DFT results

## Ca2GeS4 (space group Pnma)
HSE06 hybrid DFT results
calculated lowest direct bandgap: 3.74 eV
calculated E_g^SOC: 3.69 eV

## Sr2MnSbO6 (space group I4/m)
HSE06 hybrid DFT results
calculated lowest direct bandgap: 3.00 eV
density ρ: 5.99 g cm⁻³
ΔE vs. competing phases: -15 meV per atom

## SrCa(O2)2 (space group C2), (10-1) surface
the study of adsorption in HSE06+D4 (starting from r2SCAN's structures) results
F adsorption energy (HSE06+D4): 0.711 eV

## CuGe7As8Te20 (space group P1)
r2SCAN+rVV10 results
net magnetic moment μ: 0.00 μB per atom

## intermetallic BaMg3Pt2 (space group C2/m)
r2SCAN meta-GGA results
density ρ: 7.31 g cm⁻³
ΔE vs. competing phases: 28 meV per atom
cohesive energy: 3.81 eV per atom
DOS(E_F): 0.39 per eV per atom

## ordered In0.125Al0.875N (space group Cm)
r2SCAN meta-GGA results
K_0: 199 GPa

## intermetallic Mg7Pt2Au2 (space group I4/mmm), (112) surface plane
r2SCAN meta-GGA results
specific surface energy: 0.98 J m⁻²

## Zr3MoN6 (space group Cmc21)
r2SCAN meta-GGA results
enthalpy of formation: -1.38 eV per atom

## indium vanadium nitride (In31VN32) (space group Pm-3m)
r2SCAN meta-GGA results
cell volume per atom: 12.5 Å³ per atom

## calcium niobium oxide (CaNbO4) (space group P-1), (110) surface plane
r2SCAN+rVV10 results
depth of the conduction band minimum below the vacuum level in semilocal DFT: 2.97 eV
semilocal IP: 6.47 eV

## barium lanthanum bismuth sulfide (BaLaBi2S6) (space group P21/c)
the study of doping limits (r2SCAN+rVV10, against HSE06's band edges) results
upper limit of the Fermi level under n-type doping, measured down from the CBM: 0.18 eV
E_pin(p-type) − E_VBM: -0.23 eV

## L-SbOF (space group Pnma)
r2SCAN meta-GGA results
enthalpy of formation: -1.88 eV per atom

## magnesium mercury tin selenide (MgHgSnSe4) (space group I-4)
r2SCAN+rVV10 results
density ρ: 5.64 g cm⁻³
ΔE vs. competing phases: 40 meV per atom
cohesive energy: 3.05 eV per atom

## Ru2Ge3 (space group P-4c2)
r2SCAN meta-GGA results
density ρ: 9.14 g cm⁻³
ΔE vs. competing phases: 6 meV per atom
cohesive energy: 5.17 eV per atom
measured: Ru2Ge3 (orthorhombic, Pbcn): density = 9.23 g/cm³

## Ruddlesden-Popper SrLa2Al2O7
r2SCAN meta-GGA results
K_0: 177 GPa
measured: bulk modulus = 137 GPa

## actinium arsenide (AcAs) (space group Fm-3m)
HSE06 hybrid DFT results
calculated E_gap: 0.42 eV

## tantalum sulfide (Ta6S) (space group P-1), N_i center
r2SCAN meta-GGA results
N–host binding energy for a single guest atom: 2.61 eV
ΔV_rel(N_i): 2.8 Å³
change in total magnetic moment of the cell on adding one N atom: 0.00 μB

## intermetallic La2Au6Sn (space group P-3m1)
r2SCAN meta-GGA results
density ρ: 12.85 g cm⁻³
ΔE vs. competing phases: 32 meV per atom
cohesive energy: 4.21 eV per atom
DOS(E_F): 0.41 per eV per atom

## Y3Cu4W8AsO32 (space group C2), NSP calculation
HSE06 hybrid DFT results
density ρ: 7.23 g cm⁻³

## Y2Ni2In (space group Cmmm), (010) surface, no spin
r2SCAN meta-GGA results
specific surface energy: 1.25 J m⁻²

## chalcopyrite CuInSe2 (space group I-42d), (110) surface
r2SCAN meta-GGA results
semilocal IP: 5.01 eV
depth of the conduction band minimum below the vacuum level in semilocal DFT: 4.85 eV
measured: CuInSe2 (I-42d): electron affinity = 4.58 eV; CuInSe2 (I-42d): ionisation energy = 5.65 eV (single crystal, (011) face, photoelectron spectroscopy)

## copper tin antimonide (CuSn2Sb3) (space group Cm)
r2SCAN+rVV10 results
cell volume per atom: 27.5 Å³ per atom

## sodium silver antimonide (NaAgSb2) (space group Cmcm)
r2SCAN+rVV10 results
net magnetic moment μ: 0.00 μB per atom

## copper magnesium indium sulfide (Cu2MgIn2S5) (space group Cm), (71-2) surface plane
r2SCAN meta-GGA results
specific surface energy: 0.57 J m⁻²

## zinc hafnium oxide (ZnHfO3) (space group R-3c)
DD-RSH-CAM with spin-orbit coupling results
calculated E_gap: 6.39 eV

## intermetallic Cu2Au5In (space group P4/mmm)
r2SCAN meta-GGA results
net magnetic moment μ: 0.00 μB per atom

## Zr4Rh2N (space group Fd-3m), (111) surface
the study of adsorption in HSE06+D4 (starting from r2SCAN's structures) results
H adsorption energy (HSE06+D4): -1.31 eV

## Si2(CN2)N2 (space group Aea2)
r2SCAN+rVV10 results
net magnetic moment μ: 0.00 μB per atom

## RbBrF4 (space group I4/mcm)
r2SCAN+U results
G: 6 GPa
Young's modulus: 15 GPa

## zirconium nickel silicide (Zr2Ni2Si3) (space group Cmcm), (010) surface plane
r2SCAN meta-GGA results
remark: on (010), O next to Zr, H to Si and Zr
r2SCAN E_act for H2O_ads dissociation: 0.65 eV
energy of dissociatively adsorbed H2O with adjacent fragments, using the r²SCAN functional: -1.17 eV
H2O dissociation TS energy (r2SCAN): -0.299 eV

## hafnium niobium silicide (Hf2NbSi2) (space group P4/mbm), (310) surface plane
r2SCAN meta-GGA results
specific surface energy: 2.52 J m⁻²

## calcium lanthanum telluride (CaLa2Te4) (space group P2/m)
r2SCAN+rVV10 results
cell volume per atom: 37.8 Å³ per atom